DFT results

We ran PET-OMat-S (machine-learned potential) on GaTi2LaC (P4/mmm, No. 123) and found that its bulk modulus is 97 GPa.

When Ga2Ge2O7 (Fd-3m) is calculated with r2SCAN+D3(BJ), the effective mass of electrons is 0.23 m0.

We ran DFT-PBEsol on RuHf2 (P4/mmm, No. 123) and found that its room-temperature resistivity is 26.2 μΩ-cm.

When In5Ga2As3Sb4 (R3m) is calculated with DFT-r2SCAN (remark: doubtful), the κ_L along the c axis at 300 K is 6.425 W/m-K.

We ran DFT-HSE06 on ordered Mg0.25Hg0.25Zn0.5Se (P-4m2, No. 115) (remark: without LO-TO splitting) and found that its top zone-centre optical mode is 317 cm-1.

When AlMg2LiSe4 (I-4, No. 82) is calculated with DFT-PBEsol, the effective mass of electrons is 0.20 m0.

When Sn5Sr (P6/mmm, No. 191) is calculated with DFT-PBEsol, the electronic DOS in a window of about ±0.2 eV centered on the Fermi energy is 0.465 states/eV per atom, the Drude ħω_p (rms average over x, y and z) is 6.692 eV, the ab-plane unscreened plasma frequency is 7.346 eV, the unscreened plasma frequency along c is 5.140 eV, the orientationally averaged ρλ figure of merit is 11.94 10⁻¹⁶ Ω m² and the basal-plane ρλ is 10.33 10⁻¹⁶ Ω m².

When VMoCr2N4 (P3m1, No. 156) (+2.4% isotropic strain within the (0001) plane) is calculated with DFT-r2SCAN, the lattice parameter a is 2.826 Å, the lattice constant c is 10.42 Å, the crystallographic density D_x is 7.076 g cm⁻³, the average nearest-neighbor distance is 2.076 Å, the shortest N–X distance (X in the first shell) is 2.046 Å and the largest N–ligand distance in the first coordination shell is 2.141 Å.

When CaTl2GeS4 (I-42m, No. 121) is calculated with r2SCAN+SOC, the formation enthalpy is -0.91 eV/atom.

When Zr2TiNi (P4/mmm) is calculated with r2SCAN+rVV10 (remark: doubtful: it includes the strain energy of another functional's geometry), the formation enthalpy is -0.16 eV/atom.

When SrNiF6 (R-3m) (-4.5% biaxial strain in the (11-20) plane) is calculated with DFT-PBEsol (remark: without LO-TO splitting), the top zone-centre optical mode is 651 cm-1.

We ran HSE06+D3(BJ) on ZrHf2SSe5 (P3m1) (on the lattice of ZrPt2SSe5) and found that its calculated band gap is 0.00 eV.

We ran HSE12+SOC on BaCu2GaS4 (I-42m) and found that its calculated band gap is 0.00 eV.

We ran DFT-r2SCAN on GaZnPdRh (Cmm2, No. 35) and found that its lattice parameter a is 4.298 Å, its lattice constant b is 4.301 Å, its lattice constant c is 5.950 Å, its crystallographic density D_x is 10.40 g cm⁻³, its average nearest-neighbor distance is 2.593 Å and its average bond length from Ga to its 14 closest atoms is 2.779 Å.

We ran PBEsol+D3(BJ) on BaGa2SeSTe2 (Ama2) and found that its calculated band gap is 1.20 eV.

When anatase (titania) (-2% isotropic strain within the (100) plane) is calculated with rigid-ion Morse (force field), the atomic volume is 11.1 A^3/atom. Measurements on unstrained TiO2 (I41/amd) find a volume of 11.36 Å³/atom (diffraction).

We ran PET-MAD-S 1.6 (machine-learned potential) on Rh5Ti (Cmmm, No. 65) (at 10 GPa) and found that its atomic volume is 13.4 A^3/atom.

We ran DFT-r2SCAN on GaFe3 (Immm, No. 71) (ε_[010] = +1%, uniaxial) (remark: without LO-TO splitting) and found that its top zone-centre optical mode is 292 cm-1.

When ordered MgSe0.5S0.5 (P4/nmm, No. 129) (SL with (m, n) = (4, 4)) is calculated with DFT-HSE06, the calculated band gap is 3.02 eV.

We ran PBEsol+DMFT on 2H-niobium(IV) selenide (+3% isotropic strain within the (0001) plane) and found that its maximum long-time d-shell magnetic moment in the paramagnetic phase is 0.326 μ_B, its maximum short-time (τ = 0) d-shell moment is 1.718 μ_B and its quasiparticle mass renormalization is 1.248.

When ZnSrBa (P4/mmm, No. 123) (in the BaCaZn lattice) is calculated with r2SCAN+SOC, the electronic DOS in a window of about ±0.2 eV centered on the Fermi energy is 0.862 states/eV per atom.

We ran r2SCAN+D3(BJ)-ATM on InAgZr6 (Pm-3, No. 200) and found that its electronic DOS in a window of about ±0.4 eV centered on the Fermi energy is 0.913 states/eV per atom.

We ran DFT (LDA) on CeNaSe2 (R-3m, No. 166) (remark: without LO-TO splitting) and found that its top zone-centre optical mode is 177 cm-1.

When ordered Cs0.5Na0.5LiTe (P4mm, No. 99) is calculated with DFT-r2SCAN, the effective mass of electrons is 0.30 m0.

When NbZrSrBaO6 (F-43m, No. 216) is calculated with DFT-r2SCAN, the electronic DOS in a window of about ±0.2 eV centered on the Fermi energy is 0.217 states/eV per atom.

When magnesium metastannate (MgSnO3) (P2_1/m, No. 11) is calculated with DFT-r2SCAN, the crystallographic density D_x is 4.857 g cm⁻³, the average nearest-neighbor distance is 1.996 Å, the lattice parameter a is 5.403 Å, the lattice constant b is 3.241 Å, the lattice constant c is 7.823 Å and the ∠(a, c) of the conventional cell is 107.6 deg.

When Sc4P3S (Pm-3m, No. 221) is calculated with DFT-r2SCAN, the atomic volume is 18.5 A^3/atom.

We ran DFT-r2SCAN on ordered CsAcSe0.5S1.5 (Pm, No. 6) (ε_[100] = -0.8%, uniaxial) and found that its atomic volume is 36.1 A^3/atom.

We ran DFT-PBEsol on Al2InAs3 (Imm2, No. 44) (at 2 GPa) (remark: without LO-TO splitting) and found that its top zone-centre optical mode is 365 cm-1.

When FeAl (Pm-3m) is calculated with DFT-PBEsol, the lattice parameter a is 2.846 Å, the crystallographic density D_x is 5.969 g cm⁻³, the average nearest-neighbor distance is 2.464 Å and the average bond length from Al to its 8 closest atoms is 2.464 Å. Experimentally, it has a = 2.905 Å (CsCl type (B2)) and a density of 5.56 g/cm³.

We ran DFT-r2SCAN on InNaRb2F6 (I4/m, No. 87) (+3.6% biaxial (110) strain at constant perpendicular cell length) (remark: doubtful; without LO-TO splitting) and found that its top zone-centre optical mode is 488 cm-1.

We ran DFT-r2SCAN on ordered CuGaS0.5Te1.5 (C2, No. 5) (+1% isotropic strain within the (001) plane) and found that its atomic volume is 25.2 A^3/atom.